Relaxed structures from a DFT study of interstitial Mn in Te (P3121)

They can include metastable forms and reference structures, such as a clean host or a free molecule. Learned potentials proposed many of the starting structures, and made any amorphous part.

A periodic cell (MnTe54, charge +2, net moment 5 μB), relaxed in HSE06:
55
Lattice="-13.4167 0 0 -6.7084 -11.6192 0 -6.7084 3.8731 11.8911" pbc="T T T"
Te -9.566 -8.775 0.025
Te -5.134 -8.654 0.022
Te -7.286 -4.952 0.02
Te -11.761 -4.855 0.019
Te -5.051 -1.052 0.022
Te -0.626 -1.042 0.003
Mn -16.077 -9.877 0.553
Te -7.868 -7.743 2.017
Te -5.532 -3.905 1.989
Te -14.493 -3.83 1.995
Te -10.035 -3.844 2.011
Te -7.769 -0.066 2.043
Te -12.332 -0.022 2.004
Te -3.319 0.005 1.993
Te -12.189 -7.618 2.08
Te -16.807 -7.542 2.071
Te -5.037 1.019 3.95
Te -14.023 -6.678 3.959
Te -9.55 -6.738 3.987
Te -16.23 -2.853 3.95
Te -11.762 -2.852 3.965
Te -7.236 -2.943 3.966
Te -9.51 0.917 4.011
Te -14.02 0.996 3.966
Te -18.58 -6.706 4.073
Te -14.047 -8.777 5.928
Te -22.928 -8.815 5.96
Te -18.496 -8.824 5.987
Te -20.672 -4.931 5.991
Te -16.248 -4.896 5.974
Te -11.808 -4.918 5.957
Te -14.036 -1.074 5.958
Te -9.537 -1.106 5.98
Te -18.465 -1.016 5.959
Te -21.088 -7.819 7.874
Te -16.716 -7.775 7.93
Te -12.339 -7.75 7.905
Te -10.057 -3.913 7.924
Te -18.912 -3.814 7.924
Te -16.724 0.018 7.939
Te -12.27 -0.049 7.928
Te -7.775 0.016 7.925
Te -14.527 -3.86 7.952
Te -22.964 -6.894 9.738
Te -11.738 -2.789 9.838
Te -20.668 -2.68 9.783
Te -18.419 -6.784 9.884
Te -14.005 -6.727 9.896
Te -16.242 -2.847 9.906
Te -13.953 0.949 9.907
Te -18.452 1.046 9.889
Te -9.505 1.047 9.878
Te -20.415 -4.71 11.798
Te -9.504 -0.971 11.88
Te -16.307 2.716 11.867

A periodic cell (MnTe54, charge +1, net moment 4 μB), relaxed in HSE06:
55
Lattice="-13.4167 0 0 -6.7084 -11.6192 0 -6.7084 3.8731 11.8911" pbc="T T T"
Te -9.546 -8.793 0.02
Te -18.418 -8.667 0.005
Te -11.773 -4.927 0.043
Te -7.29 -4.911 0.027
Te -16.216 -4.848 0.017
Te -13.991 -1.032 0.028
Te -5.067 -1.018 0.054
Mn -16.025 -10.206 0.174
Te -9.568 -1.23 0.164
Te -7.833 -7.772 2.003
Te -5.557 -3.886 2.006
Te -14.486 -3.838 2.008
Te -12.248 -0.028 2.018
Te -3.297 0.013 2.01
Te -16.731 -7.653 2.06
Te -12.204 -7.686 2.09
Te -10.045 -4.031 2.067
Te -7.873 -0.034 2.123
Te -9.543 -6.784 3.969
Te -18.491 -6.735 4.008
Te -13.986 -6.703 3.992
Te -11.754 -2.897 3.954
Te -7.263 -2.929 3.983
Te -16.213 -2.845 3.962
Te -13.98 1.013 3.955
Te -9.615 1.022 4.031
Te -5.006 1.019 3.973
Te -14.078 -8.817 5.945
Te -22.923 -8.868 5.952
Te -18.49 -8.819 5.989
Te -20.686 -4.958 5.978
Te -16.242 -4.894 5.98
Te -11.791 -4.9 5.972
Te -9.596 -1.06 5.995
Te -18.461 -1.023 5.978
Te -14.004 -1.03 5.965
Te -21.142 -7.79 7.867
Te -16.722 -7.765 7.945
Te -12.322 -7.795 7.9
Te -18.962 -3.828 7.924
Te -10.061 -3.667 7.851
Te -7.82 0.03 7.946
Te -14.523 -3.854 7.955
Te -16.736 -0.001 7.968
Te -12.29 0.045 7.957
Te -23.047 -6.574 9.44
Te -20.696 -2.685 9.791
Te -11.737 -2.697 9.823
Te -18.431 -6.767 9.898
Te -13.956 -6.748 9.905
Te -16.238 -2.857 9.908
Te -18.447 1.015 9.925
Te -14.009 1.037 9.932
Te -9.516 1.069 9.922
Te -20.495 -4.712 11.816

A periodic cell (MnTe54, net moment 5 μB), relaxed in HSE06:
55
Lattice="-13.4167 0 0 -6.7084 -11.6192 0 -6.7084 3.8731 11.8911" pbc="T T T"
Mn -16.104 -10.298 0.029
Te -9.525 -8.798 0.024
Te -4.969 -8.589 0.004
Te -7.282 -4.888 0.031
Te -16.209 -4.838 0.025
Te -13.954 -1.041 0.048
Te -5.06 -1.014 0.038
Te -11.782 -5.016 0.096
Te -9.629 -1.344 0.166
Te -7.798 -7.8 2.002
Te -14.471 -3.859 2.025
Te -5.566 -3.864 2.012
Te -12.165 -0.053 2.017
Te -3.305 0.012 2.013
Te -12.231 -7.766 2.103
Te -16.719 -7.649 2.063
Te -10.058 -4.159 2.11
Te -7.902 -0.029 2.051
Te -13.944 1.011 3.934
Te -9.532 -6.82 3.963
Te -18.481 -6.717 3.999
Te -13.942 -6.739 4.04
Te -11.737 -2.965 3.986
Te -7.266 -2.92 3.996
Te -16.192 -2.84 3.974
Te -5.023 1.018 3.974
Te -9.607 1.077 3.961
Te -22.921 -8.916 5.952
Te -14.095 -8.87 5.977
Te -18.48 -8.831 5.982
Te -20.694 -4.959 5.986
Te -16.233 -4.899 5.986
Te -11.732 -4.921 6.031
Te -18.468 -1.025 5.992
Te -13.979 -1.001 5.965
Te -9.648 -1.004 6.002
Te -10.041 -3.469 7.831
Te -21.168 -7.836 7.872
Te -12.274 -7.847 7.931
Te -18.978 -3.828 7.931
Te -7.834 0.063 7.945
Te -16.732 -7.761 7.953
Te -14.517 -3.846 7.959
Te -16.743 -0.003 7.985
Te -12.317 0.138 7.966
Te -23.084 -6.452 9.272
Te -20.686 -2.673 9.8
Te -11.741 -2.566 9.777
Te -13.917 -6.774 9.915
Te -18.45 -6.748 9.898
Te -16.229 -2.852 9.918
Te -14.078 1.113 9.945
Te -9.516 1.086 9.928
Te -18.439 0.992 9.96
Te -20.581 -4.728 11.827

A periodic cell (MnTe54, charge -1, net moment 2 μB), relaxed in HSE06:
55
Lattice="-13.4167 0 0 -6.7084 -11.6192 0 -6.7084 3.8731 11.8911" pbc="T T T"
Te -18.514 -8.858 0.036
Te -7.268 -4.839 0.028
Te -9.559 -1.244 0.128
Te -14.114 -9.079 0.193
Te -16.161 -4.996 0.264
Te -12.379 -7.69 1.91
Te -3.319 0.068 1.936
Te -16.761 -7.936 2.038
Te -7.824 -7.656 1.978
Te -5.47 -3.806 1.985
Te -7.803 -0.129 2.041
Te -12.299 0.019 1.977
Te -14.379 -3.781 2.055
Te -9.92 -3.797 2.133
Te -18.458 -6.736 3.923
Te -14.05 -6.632 3.873
Te -9.544 -6.592 3.905
Te -7.169 -2.787 3.935
Te -16.151 -2.744 3.948
Te -9.557 0.94 3.943
Te -13.984 1.077 3.942
Te -5.015 1.061 3.898
Te -11.704 -2.784 3.97
Te -9.536 -8.702 5.933
Te -13.993 -8.629 5.887
Te -20.671 -4.933 5.891
Te -11.872 -4.88 5.934
Te -16.218 -4.801 5.948
Te -9.57 -1.133 5.931
Te -5.027 -1.065 5.867
Te -18.463 -8.712 5.965
Te -13.986 -0.976 5.97
Te -7.724 0.188 7.646
Te -18.907 -3.826 7.789
Te -21.256 -7.697 7.931
Te -12.262 -7.645 7.907
Te -16.742 -7.543 7.888
Te -10.084 -3.93 7.914
Te -16.731 0.026 7.879
Te -12.242 0.045 7.95
Te -14.469 -3.786 7.954
Te -20.887 -3.316 9.679
Te -9.36 1.138 9.689
Te -22.964 -6.842 9.944
Te -13.979 -6.669 9.867
Te -18.463 -6.635 9.874
Te -11.693 -2.878 9.939
Te -16.243 -2.769 9.879
Te -18.433 1.017 9.853
Te -13.962 1.046 9.895
Mn -20.903 -0.713 10.32
Te -18.627 -1.155 11.779
Te -11.716 2.882 11.843
Te -16.251 -4.817 11.884
Te -7.319 2.857 11.874

A periodic cell (MnTe54, net moment 3 μB), relaxed in HSE06:
55
Lattice="-13.4167 0 0 -6.7084 -11.6192 0 -6.7084 3.8731 11.8911" pbc="T T T"
Te -18.377 -8.667 0.012
Te -16.229 -4.868 0.023
Te -7.269 -4.896 0.026
Te -14.027 -1.052 0.031
Te -9.531 -8.761 0.065
Te -11.803 -5.054 0.099
Te -9.622 -1.268 0.128
Te -5.077 -0.951 0.063
Te -7.727 -7.736 2.026
Te -14.505 -3.852 2.015
Te -5.538 -3.855 1.996
Te -12.267 -0.041 2.005
Te -3.308 0.047 2.025
Te -16.625 -7.641 2.091
Te -10.05 -4.053 2.067
Te -7.936 -0.006 2.06
Te -12.113 -7.669 2.248
Te -11.757 -2.921 3.949
Te -18.413 -6.703 3.999
Te -13.974 -6.714 4.023
Te -9.39 -6.734 4.004
Te -7.255 -2.921 3.972
Te -16.214 -2.841 3.976
Te -13.972 1.017 3.958
Te -9.661 1.039 3.984
Te -5.024 1.069 3.973
Te -14.159 -8.839 5.949
Te -20.687 -4.983 5.946
Te -22.877 -8.837 5.953
Te -18.475 -8.774 6.004
Te -16.24 -4.895 5.993
Te -11.803 -4.906 5.971
Te -18.461 -1.006 5.976
Te -13.996 -1.021 5.968
Te -9.611 -1.03 5.98
Te -10.042 -3.643 7.828
Te -21.107 -7.765 7.877
Te -12.394 -7.83 7.894
Te -18.948 -3.851 7.911
Te -7.849 0.052 7.936
Te -16.717 -7.724 7.982
Te -14.517 -3.849 7.975
Te -16.751 -0.009 7.978
Te -12.28 0.063 7.957
Te -23.15 -6.611 9.313
Te -20.729 -2.806 9.781
Te -11.707 -2.723 9.829
Te -13.989 -6.756 9.917
Te -18.447 -6.676 9.922
Te -16.221 -2.859 9.942
Te -13.995 1.052 9.934
Te -9.534 1.065 9.915
Te -18.477 0.921 9.955
Te -20.582 -4.782 11.776
Mn -22.744 -6.377 11.882

A periodic cell (MnTe54, charge +2, net moment 5 μB), relaxed in DD-RSH-CAM:
55
Lattice="-13.4167 0 0 -6.7084 -11.6192 0 -6.7084 3.8731 11.8911" pbc="T T T"
Te -9.573 -8.794 0.031
Te -5.18 -8.66 0.015
Te -7.301 -4.968 0.017
Te -11.77 -4.873 0.019
Te -5.063 -1.076 0.024
Te -0.644 -1.066 0.001
Mn -16.088 -9.892 0.565
Te -7.847 -7.733 2.027
Te -5.517 -3.904 1.996
Te -14.474 -3.828 1.992
Te -10.016 -3.844 2.01
Te -12.318 -0.022 2.003
Te -3.297 0.006 1.995
Te -12.15 -7.606 2.084
Te -16.805 -7.516 2.083
Te -7.727 -0.092 2.05
Te -16.238 -2.833 3.947
Te -14.025 -6.652 3.952
Te -9.566 -6.718 3.994
Te -7.25 -2.926 3.974
Te -11.772 -2.837 3.961
Te -9.507 0.917 4.009
Te -14.031 1.016 3.962
Te -5.043 1.038 3.953
Te -18.598 -6.668 4.083
Te -14.058 -8.798 5.924
Te -22.945 -8.851 5.958
Te -18.508 -8.842 5.98
Te -20.688 -4.957 5.999
Te -16.259 -4.918 5.976
Te -11.824 -4.937 5.965
Te -14.049 -1.095 5.954
Te -9.561 -1.133 5.977
Te -18.475 -1.04 5.959
Te -21.059 -7.828 7.868
Te -16.689 -7.775 7.931
Te -12.318 -7.752 7.903
Te -10.042 -3.905 7.936
Te -18.881 -3.806 7.928
Te -16.7 0.018 7.94
Te -12.247 -0.043 7.924
Te -7.756 0.02 7.921
Te -14.504 -3.856 7.951
Te -22.965 -6.888 9.716
Te -11.761 -2.761 9.843
Te -20.662 -2.645 9.783
Te -18.423 -6.767 9.878
Te -14.019 -6.711 9.893
Te -16.248 -2.829 9.905
Te -13.961 0.969 9.901
Te -18.463 1.064 9.885
Te -9.516 1.066 9.88
Te -20.391 -4.706 11.793
Te -9.525 -0.99 11.878
Te -16.311 2.669 11.859

A periodic cell (MnTe54, charge +1, net moment 4 μB), relaxed in DD-RSH-CAM:
55
Lattice="-13.4167 0 0 -6.7084 -11.6192 0 -6.7084 3.8731 11.8911" pbc="T T T"
Te -9.55 -8.814 0.029
Te -7.302 -4.931 0.027
Te -2.814 -4.851 0.01
Te -14.005 -1.057 0.021
Te -5.064 -1.053 0.035
Te -11.778 -4.951 0.06
Te -9.587 -1.307 0.146
Mn -16.091 -10.158 0.23
Te -7.809 -7.768 2.015
Te -5.535 -3.881 2.012
Te -14.467 -3.833 2.011
Te -12.213 -0.046 2.013
Te -3.284 0.011 2.009
Te -12.173 -7.676 2.103
Te -16.733 -7.617 2.053
Te -10.018 -4.04 2.091
Te -7.816 -0.095 2.103
Te -13.985 1.034 3.94
Te -9.557 -6.753 3.971
Te -18.514 -6.706 4.018
Te -13.996 -6.679 3.995
Te -11.762 -2.883 3.973
Te -7.268 -2.92 3.998
Te -16.22 -2.817 3.964
Te -9.585 0.99 4.006
Te -5.024 1.044 3.974
Te -22.949 -8.906 5.939
Te -14.103 -8.849 5.945
Te -18.493 -8.86 5.981
Te -20.685 -4.985 5.996
Te -16.254 -4.924 5.983
Te -11.808 -4.937 5.983
Te -14.02 -1.05 5.954
Te -9.613 -1.106 6.007
Te -18.481 -1.046 5.986
Te -21.121 -7.814 7.853
Te -16.697 -7.773 7.944
Te -12.297 -7.801 7.895
Te -18.923 -3.814 7.936
Te -10.045 -3.659 7.868
Te -7.791 0.042 7.944
Te -12.273 0.057 7.948
Te -14.503 -3.847 7.953
Te -16.71 0.007 7.968
Te -23.045 -6.567 9.402
Te -20.686 -2.642 9.793
Te -11.771 -2.621 9.813
Te -18.437 -6.747 9.888
Te -13.966 -6.728 9.896
Te -16.244 -2.835 9.912
Te -18.441 1.04 9.933
Te -14.03 1.066 9.928
Te -9.527 1.097 9.91
Te -20.471 -4.725 11.813
Te -11.784 -4.746 11.886

A periodic cell (MnTe54, net moment 5 μB), relaxed in DD-RSH-CAM:
55
Lattice="-13.4167 0 0 -6.7084 -11.6192 0 -6.7084 3.8731 11.8911" pbc="T T T"
Te -9.522 -8.834 0.044
Te -7.296 -4.906 0.037
Te -2.808 -4.827 0.024
Te -13.96 -1.064 0.042
Te -5.082 -1.045 0.042
Mn -16.22 -10.241 0.094
Te -11.776 -5.041 0.117
Te -9.648 -1.39 0.097
Te -7.775 -7.804 2.023
Te -5.546 -3.853 2.026
Te -14.446 -3.839 2.029
Te -12.128 -0.071 2.013
Te -7.852 -0.08 2.028
Te -3.282 0.001 2.016
Te -12.204 -7.76 2.118
Te -16.73 -7.601 2.054
Te -10.015 -4.122 2.115
Te -13.937 1.031 3.923
Te -9.582 1.05 3.934
Te -9.546 -6.791 3.965
Te -18.498 -6.674 4.01
Te -13.955 -6.719 4.048
Te -11.743 -2.947 4.004
Te -7.277 -2.895 4.012
Te -16.197 -2.804 3.973
Te -5.048 1.027 3.967
Te -22.96 -8.962 5.934
Te -14 -1.033 5.948
Te -18.483 -8.867 5.975
Te -14.108 -8.921 5.976
Te -20.69 -4.969 6.007
Te -11.755 -4.961 6.033
Te -16.241 -4.929 5.991
Te -18.483 -1.064 5.996
Te -9.656 -1.074 6.006
Te -21.152 -7.876 7.864
Te -16.698 -7.769 7.937
Te -12.245 -7.848 7.93
Te -10.025 -3.482 7.853
Te -12.287 0.144 7.946
Te -7.798 0.056 7.95
Te -18.934 -3.823 7.953
Te -14.497 -3.841 7.958
Te -16.722 -0.013 7.987
Te -23.073 -6.434 9.234
Te -20.676 -2.656 9.821
Te -11.785 -2.464 9.759
Te -13.927 -6.754 9.91
Te -18.441 -6.74 9.889
Te -16.226 -2.837 9.93
Te -9.526 1.131 9.92
Te -14.104 1.153 9.929
Te -18.442 1.021 9.957
Te -20.556 -4.78 11.835
Te -11.755 -4.643 11.883

A periodic cell (MnTe54, charge -1, net moment 2 μB), relaxed in DD-RSH-CAM:
55
Lattice="-13.4167 0 0 -6.7084 -11.6192 0 -6.7084 3.8731 11.8911" pbc="T T T"
Te -18.547 -8.905 0.036
Te -7.278 -4.862 0.022
Te -9.567 -1.252 0.126
Te -14.093 -9.126 0.158
Te -16.276 -5.081 0.271
Te -12.316 -7.697 1.912
Te -3.274 0.077 1.948
Te -16.751 -7.924 2.043
Te -7.799 -7.654 1.979
Te -14.449 -3.776 2.035
Te -5.445 -3.785 2.014
Te -7.765 -0.057 2.045
Te -12.289 0.011 1.971
Te -9.841 -3.759 2.152
Te -18.471 -6.687 3.93
Te -14.04 -6.608 3.863
Te -9.537 -6.572 3.913
Te -7.203 -2.732 3.932
Te -9.591 1.025 3.922
Te -13.99 1.094 3.94
Te -5.017 1.105 3.884
Te -11.732 -2.765 3.95
Te -16.203 -2.71 3.954
Te -18.474 -8.753 5.946
Te -9.552 -8.778 5.933
Te -14.011 -8.654 5.865
Te -20.703 -4.981 5.902
Te -11.872 -4.908 5.935
Te -9.618 -1.134 5.911
Te -5.077 -1.093 5.876
Te -16.222 -4.83 5.955
Te -14.004 -1.02 5.961
Te -7.791 0.206 7.665
Te -18.875 -3.845 7.778
Te -21.235 -7.706 7.918
Te -12.227 -7.646 7.895
Te -16.689 -7.546 7.857
Te -10.055 -3.916 7.904
Te -14.419 -3.772 7.947
Te -16.69 0.022 7.887
Te -12.213 0.051 7.944
Te -20.864 -3.354 9.698
Te -9.447 1.218 9.7
Te -18.434 -6.651 9.85
Te -13.973 -6.631 9.844
Te -22.981 -6.838 9.928
Te -11.715 -2.87 9.923
Te -16.244 -2.744 9.86
Te -18.379 1.026 9.884
Te -13.96 1.069 9.891
Mn -20.865 -0.688 10.401
Te -16.255 -4.841 11.871
Te -18.546 -1.217 11.875
Te -7.349 2.829 11.866
Te -11.739 2.864 11.872

A periodic cell (MnTe54, net moment 5 μB), relaxed in DD-RSH-CAM:
55
Lattice="-13.4167 0 0 -6.7084 -11.6192 0 -6.7084 3.8731 11.8911" pbc="T T T"
Te -16.24 -4.877 0.022
Te -7.282 -4.925 0.028
Te -0.632 -1.067 0.022
Te -5.078 -0.982 0.038
Mn -16.097 -10.189 0.071
Te -9.538 -8.791 0.057
Te -11.794 -5.043 0.107
Te -9.635 -1.327 0.114
Te -5.508 -3.856 2.005
Te -14.478 -3.837 2.015
Te -12.235 -0.046 1.999
Te -3.292 0.046 2.022
Te -7.695 -7.734 2.05
Te -16.61 -7.614 2.1
Te -10.01 -4.049 2.094
Te -7.878 -0.07 2.069
Te -12.064 -7.658 2.244
Te -13.983 1.04 3.944
Te -18.436 -6.688 4.001
Te -13.985 -6.702 4.014
Te -9.442 -6.72 3.999
Te -11.763 -2.904 3.97
Te -7.261 -2.918 3.98
Te -16.219 -2.819 3.974
Te -9.644 1.01 3.969
Te -5.026 1.078 3.994
Te -22.915 -8.893 5.941
Te -20.701 -5.027 5.935
Te -14.18 -8.876 5.95
Te -18.488 -8.815 6
Te -16.261 -4.931 5.988
Te -11.825 -4.947 5.973
Te -18.488 -1.051 5.988
Te -9.627 -1.08 5.991
Te -14.019 -1.04 5.958
Te -10.024 -3.646 7.85
Te -21.083 -7.79 7.855
Te -12.357 -7.824 7.885
Te -18.911 -3.843 7.924
Te -12.256 0.075 7.948
Te -7.822 0.062 7.936
Te -16.688 -7.729 7.983
Te -14.494 -3.844 7.971
Te -16.723 0.006 7.975
Te -23.132 -6.595 9.293
Te -20.701 -2.744 9.786
Te -11.744 -2.654 9.825
Te -18.467 -6.65 9.903
Te -14.021 -6.74 9.892
Te -16.229 -2.842 9.937
Te -14.014 1.071 9.927
Te -9.546 1.09 9.906
Te -18.467 0.965 9.956
Te -20.541 -4.743 11.806
Te -11.77 -4.751 11.877
